DFT-r2SCAN gives copper zinc iodide (Cu$_{2}$ZnI$_{4}$) (I$\bar{4}$2m) (+2% uniaxial deformation along [100], cell otherwise fixed) (remark: without LO-TO splitting) an ω$_{max}$(Γ) of 169 1/cm.

DD-PBE0 gives Cu2InAlSe4 (I-4) (+1.5% biaxial strain in the (001) plane, other dimensions held) a theoretical minimum direct band gap of 1.057 eV.

PET-OMat-S (machine-learned potential) predicts that AlSc3Ru2 (P4/mmm) has a volume of 17.6 Å^3/atom.

PET-OMat-S (machine-learned potential) gives C$_{5}$NbSi$_{4}$ (P3m1) a volume of 11.3 Å^3/atom.

DFT-HSE06 gives CoCuGa$_{2}$ intermetallic (I$\bar{4}$m2) a volume of 12.5 Å^3/atom.

BEEF-vdW predicts that Ge$_{2}$HfO$_{8}$Sn (I$\bar{4}$) has an electron effective mass of 0.27 m0.

MACE-MPA-0 (machine-learned potential) gives Ge$_{3}$SnTe$_{4}$ (R$\bar{3}$m) a lowest zone-center optical phonon frequency (negative if imaginary) of -52.68 1/cm.

DFT-r2SCAN predicts that Al$_{2}$Cu$_{2}$Nb$_{2}$NiRh (P$\bar{4}$m2) has a formation energy per atom of -0.39 eV/atom.

r2SCAN+D3(BJ) gives gallium arsenide (GaAs) (P4$_{2}$/mnm) a theoretical band gap of 0.99 eV. Experimentally, GaAs (zincblende, F-43m) has a band gap of 1.42 eV (297 K, earlier measurement quoted from literature).

DFT-PBEsol predicts that La$_{2}$PoSSe (Cm) has a mean electronic dielectric constant ε$_{∞}$ of 8.600 and a long-wavelength index of refraction (isotropic average) of 2.933.

DFT-r2SCAN gives BaCaAu$_{2}$Bi$_{2}$ intermetallic (P$\bar{3}$m1) a lowest zone-center optical phonon frequency (negative if imaginary) of 27.11 1/cm.

DFT-r2SCAN predicts that indium aluminum nitride (In$_{2}$Al$_{3}$N$_{5}$) (R$\bar{3}$m) (+1% strain applied along the [11$\bar{2}$0] axis) (remark: without LO-TO splitting) has an ω$_{max}$(Γ) of 743 1/cm.

DSH+SOC gives Ba$_{2}$La$_{2}$O$_{2}$Se$_{3}$ (C2/m) a theoretical band gap of 3.21 eV.

rVV10 gives Bi2Te3-type In2Te3 (R-3m) (+1.5% uniaxial strain along [11-20]) a theoretical band gap of 0.00 eV. Experiment gives unstrained In2Te3 (α, F-43m) a band gap of 1.03 eV (300 K, indirect, optical).

DFT (LDA) predicts that magnesium lutetium hafnium oxide (MgLu$_{2}$HfO$_{6}$) (R3) (remark: doubtful) has a reciprocal of the direction-averaged inverse hole effective mass of 1.302 m0.

PET-OMAD-S (machine-learned potential) predicts that HfZn3 (Pm-3m) has an incompressibility of 76 GPa.

DFT-PBEsol predicts that RhPdZnAl intermetallic (P4mm) (at 6 GPa) has a density of states N(E) averaged over approximately E$_{F}$ ± 0.2 eV of 0.289 states/eV per atom and an average v$_{F}$ of 6.143 10⁵ m/s.

DFT-HSE06 predicts that KSbSe$_{2}$ (C2/c) (with the lattice vectors of KSbS$_{2}$) has a theoretical minimum direct band gap of 1.615 eV.

DD-RSH-CAM predicts that Br$_{4}$Si (I$\bar{4}$2m) (at 1 GPa) has a theoretical minimum direct band gap of 7.285 eV.

SevenNet-l3i5+D3(BJ) (machine-learned potential) gives FIOSn$_{2}$ (Cmme) a volume of 21.6 Å^3/atom.

DFT (LDA) gives zirconium nickel oxide (Zr$_{3}$NiO) (Cmcm) ((010)-plane biaxial strain: +1.5%) a density of states N(E) averaged over approximately E$_{F}$ ± 0.2 eV of 0.695 states/eV per atom.

DFT-PBEsol gives Cs2SeCl4Br2 (I4/mmm) a Θ$_{D}$ (elastic) of 138.2 K.

AM05 predicts that MoRuSi (I4mm) has a density of states N(E) averaged over approximately E$_{F}$ ± 0.2 eV of 0.584 states/eV per atom, an average v$_{F}$ of 3.859 10⁵ m/s, a Drude ħω_p (rms average over x, y and z) of 4.834 eV, a free-carrier plasma energy in the ab plane of 5.273 eV, a Drude ħω_p (c-axis component) of 3.809 eV and a mean ρ$_{0}$ × λ over crystal directions of 10.02 10⁻¹⁶ Ω m².

SevenNet-l3i5 (machine-learned potential) predicts that molybdenum phosphide (MoP$_{2}$) (C2/m) has a lowest zone-center optical phonon frequency (negative if imaginary) of 103.0 1/cm.

DD-r2SCANH predicts that gallium tantalum oxide (GaTaO$_{4}$) (Cmmm) (+1% strain applied along the [100] axis) has a theoretical minimum direct band gap of 4.106 eV.

RPA@r2SCAN gives Ti2Pt2GeC (R3m) a formation energy per atom of -0.12 eV/atom.

r2SCAN+SOC gives GaIn$_{3}$N$_{3}$Sb (R3m) a density of states N(E) averaged over approximately E$_{F}$ ± 0.2 eV of 0.122 states/eV per atom.

DFT-HSE06 predicts that calcium lanthanum niobium oxide (Ca$_{2}$LaNbO$_{6}$) (R3) (at 16 GPa) has a theoretical minimum direct band gap of 5.523 eV.

vdW-DF3-opt2 gives rubidium zinc gallium bromide (RbZnGaBr$_{6}$) (P312) (remark: doubtful) a reciprocal of the direction-averaged inverse hole effective mass of 1.360 m0.

DFT-PBEsol predicts that zinc nitride (ZnN$_{6}$) (C2) (+3% strain applied along the [100] axis) (remark: without LO-TO splitting) has an ω$_{max}$(Γ) of 2219 1/cm.

r2SCAN+D3(BJ) gives SbScSe$_{3}$ (P2$_{1}$/m) a volume of 26.2 Å^3/atom.

HSE12s+SOC predicts that CuAl3 (C2/m) has a density of states N(E) averaged over approximately E$_{F}$ ± 0.2 eV of 0.298 states/eV per atom and an average v$_{F}$ of 12.63 10⁵ m/s.